Calculated properties

Q: What does DFT (LDA) give for cubic perovskite LaAlO3 (-1.5% [111] uniaxial strain)?
A: The energy relative to the unstrained cell is 3.098 meV/atom and the uniaxial stress, positive in tension is -6.272 GPa.

When CdS (F-43m) is measured, the highest zone-centre phonon is 246 cm⁻¹ (film, 4.1 nm, 100 K, in situ resonant Raman).
Task: estimate the MACE-MPA-0 (machine-learned potential) result for hexagonal CdS (P6_3mc, #186) (same cell size and shape as CdSe) (remark: without LO-TO splitting).
Answer: top optical phonon 227 cm-1